Simulation summary

Task: estimate the r2SCAN+U+rVV10 result for barium cobalt oxide (BaCoO2) (P3121).
Answer: bulk modulus B 94 GPa

Q: What does r2SCAN+rVV10 give for AgCuZnSnTe4 (I-4)?
A: The bulk modulus B is 51 GPa.

Q: What does r2SCAN+U give for cesium nickel oxide (Cs2NiO2) (I4/mmm)?
A: The bulk modulus B is 26 GPa.

Task: estimate the r2SCAN+rVV10 result for perovskite SrHfS3 (Pnma).
Answer: bulk modulus B 81 GPa

Task: estimate the r2SCAN result for Ga5P3Te3 (Pmm2).
Answer: bulk modulus B 56 GPa

Q: What does r2SCAN+rVV10 give for Li2MgSiSe4 (I-42m)?
A: The bulk modulus B is 41 GPa.

Task: estimate the r2SCAN result for brannerite-type ZnV2O6.
Answer: bulk modulus B 61 GPa
Experiment gives it a bulk modulus of 129 GPa (monoclinic ambient phase, 300 K, high-pressure synchrotron powder XRD).

Q: What does r2SCAN give for lutetium zirconium nitride (LuZr2N3) (P-3m1)?
A: The bulk modulus B is 237 GPa.

Q: What does r2SCAN+rVV10 give for potassium yttrium telluride (KYTe2) (R-3m)?
A: The bulk modulus B is 32 GPa.

Task: estimate the r2SCAN+U result for weberite-type Ba2U2O7.
Answer: bulk modulus B 112 GPa

Task: estimate the r2SCAN result for cesium gadolinium sulfide (CsGdS4) (P4/nbm).
Answer: bulk modulus B 43 GPa

Task: estimate the r2SCAN+U result for CaLaMnSbO6 (Pc).
Answer: bulk modulus B 147 GPa